Calculations on BiTe (Fm-3m) with PBE yield a V/N of 34.4 Å³/atom. When it is measured, the volume is 33.85 Å³/atom (diffraction).

With r2SCAN+rVV10, we obtain for Ba2RhNbSe6 (P-3m1) a V/N of 25.8 Å³/atom.

Calculations on rhombohedral CrAt3 (R-3) with r2SCAN+rVV10 yield a V/N of 37.1 Å³/atom.

With PBEsol, we obtain for rhombohedral La2Ru3Rh (R-3m) a V/N of 18.3 Å³/atom.

Calculations on tetragonal Y2Mo2O5 (P4_2/m) with r2SCAN+U yield a V/N of 13.5 Å³/atom.

With r²SCAN, we obtain for Ca2Mn3Sb2O12 (R3) a V/N of 12.0 Å³/atom.

With r²SCAN, we obtain for rhombohedral NaLuO2 (R-3m) a V/N of 13.1 Å³/atom.

Calculations on Li2LuScO4 (I-4m2) with r²SCAN yield a V/N of 11.0 Å³/atom.

Calculations on orthorhombic BaMnRuP2 (Cmme) with r²SCAN yield a V/N of 20.2 Å³/atom.

Calculations on tetragonal Mn4Co4N (P4/mmm) with r²SCAN yield a V/N of 11.2 Å³/atom.

With HSE06+D3, we obtain for LaBiOSe2 (R-3m) a V/N of 23.7 Å³/atom.

Calculations on orthorhombic Nb2N3 (Pnma) with PBEsol yield a V/N of 9.8 Å³/atom.

Calculations on tetragonal Eu2Mg (I4/mcm) with PBE yield a V/N of 37.2 Å³/atom.

Calculations on tetragonal RbKMgF4 (I4mm) with PBE0 yield a V/N of 15.8 Å³/atom.

With r2SCAN+rVV10, we obtain for rhombohedral Tl2Ti(BO3)2 (R-3) a V/N of 14.0 Å³/atom.

Calculations on L21 Cu2MnAl with r²SCAN yield a V/N of 12.9 Å³/atom. Measurements on Cu2MnAl (Fm-3m) find a volume of 13.17 Å³/atom (diffraction).

With PBE, we obtain for MnTa2O6 (P42/mnm) a V/N of 12.0 Å³/atom. When MnTa2O6 (Pbcn) is measured, the volume is 11.71 Å³/atom (diffraction).

With r2SCAN+U, we obtain for orthorhombic CrOsO4 (Cmmm) a V/N of 10.3 Å³/atom.

Calculations on orthorhombic CdInCrS4 (Imma) with r²SCAN yield a V/N of 21.3 Å³/atom.

With HSE06, we obtain for orthorhombic lanthanum indate (Pnma) a V/N of 14.0 Å³/atom. Experiment gives LaInO3 (Pnma) a volume of 13.97 Å³/atom (295 K, diffraction).

With r²SCAN, we obtain for orthorhombic ScCoH4 (Cmcm) a V/N of 7.2 Å³/atom.

Calculations on monoclinic Na3LuI6 (C2) with r2SCAN+rVV10 yield a V/N of 36.9 Å³/atom.

With r²SCAN, we obtain for NaAuF4 (I4/mcm) a V/N of 13.7 Å³/atom. Experimentally, NaAuF4 (I4/mcm) has a volume of 13.90 Å³/atom (diffraction).

Calculations on monoclinic KC9 (C2/m) with r2SCAN+rVV10 yield a V/N of 12.5 Å³/atom.

With r²SCAN, we obtain for monoclinic Mn2Fe2SiP (P2_1/m) a V/N of 11.9 Å³/atom.

With r2SCAN+rVV10, we obtain for NiMn2Se4 (C2/m) a V/N of 19.2 Å³/atom.

Calculations on orthorhombic CuMn7O12 (Imm2) with r²SCAN yield a V/N of 9.6 Å³/atom.

With r²SCAN, we obtain for orthorhombic TlZnCl3 (Pnma) a V/N of 27.6 Å³/atom.

With r²SCAN, we obtain for orthorhombic HfZr2Bi3 (Cmcm) a V/N of 25.1 Å³/atom.

Calculations on tetragonal UHfN2 (P4_2/mmc) with r²SCAN yield a V/N of 13.1 Å³/atom.

Calculations on ilmenite MnIrO3 with r2SCAN+U yield a V/N of 11.1 Å³/atom.

Calculations on Pt2C2O2Cl3 (P-1) with r2SCAN+D4 yield a V/N of 20.2 Å³/atom.